{"compound": "MoZrNb2O8", "space_group": "Pmm2, No. 25", "system": "+3% [010] uniaxial strain", "method": "r2SCAN+rVV10", "maximum local spin moment [μ_B]": 0.000}
{"compound": "SnCrNaO4", "space_group": "Imma, No. 74", "method": "r²SCAN", "maximum local spin moment [μ_B]": 2.930}
{"compound": "cubic perovskite FeSrO3", "measured": "ordered moment = 2.7 μB (cubic perovskite, for Fe, spiral order, near-stoichiometric oxygen)", "method": "GGA-PBEsol", "remark": "doubtful: the k-mesh, or the interpolation on it, may be too coarse", "maximum local spin moment [μ_B]": 2.780}
{"compound": "Li11Gd2Pb5", "space_group": "P-3m1", "method": "PBE+U", "maximum local spin moment [μ_B]": 6.990}
{"compound": "spinel MnSc2S4", "system": "+1.6% [001] uniaxial strain", "measured": "unstrained MnSc2S4 (cubic spinel, Fd-3m): ordered moment = 5.27 μB (single crystal, for Mn, 1.38 K, single-crystal neutron diffraction refinement)", "method": "GGA-PBE", "maximum local spin moment [μ_B]": 4.074, "elastic strain energy [meV atom⁻¹]": 0.930, "uniaxial stress (tension positive) [GPa]": 0.907}
{"compound": "Eu4CaO5", "space_group": "I4/m", "method": "PBE+U", "maximum local spin moment [μ_B]": 6.720}
{"compound": "MnBaO3", "space_group": "R3m, No. 160", "system": "(0001) in-plane biaxial strain of +3%", "measured": "unstrained MnBaO3 (P63/mmc): ordered moment = 1.31 μB (for Mn, 1.7 K, neutron powder diffraction)", "method": "optB88-vdW", "maximum local spin moment [μ_B]": 2.498}
{"compound": "CrCuO2", "space_group": "C2/m, No. 12", "system": "(001) in-plane biaxial strain of -0.5%", "measured": "unstrained CrCuO2 (R-3m): ordered moment = 2.8 μB (single crystal, for Cr, 5 K, neutron diffraction)", "method": "PW91", "maximum local spin moment [μ_B]": 2.675}
{"compound": "VNaO2", "space_group": "R-3m, No. 166", "system": "(001) in-plane biaxial strain of +3%", "measured": "unstrained VNaO2 (C2/m): ordered moment = 0.98 μB (powder, for V)", "method": "GGA-PBE", "remark": "not the ground state", "maximum local spin moment [μ_B]": 1.532}
{"compound": "CrNaSe2", "space_group": "R-3m, No. 166", "measured": "ordered moment = 2.3 μB (for Cr, neutron diffraction)", "method": "PW91", "maximum local spin moment [μ_B]": 3.033}
{"compound": "Mn2Sr2O5", "space_group": "Pbam, No. 55", "measured": "ordered moment = 3.44 μB (for Mn, at 20 K, by neutron diffraction, on a powder)", "method": "PBEsol+U", "remark": "not the ground state", "maximum local spin moment [μ_B]": 3.811}
{"compound": "Zr2Mn4Si5", "space_group": "Ibam, No. 72", "method": "GGA-PBE", "maximum local spin moment [μ_B]": 1.970}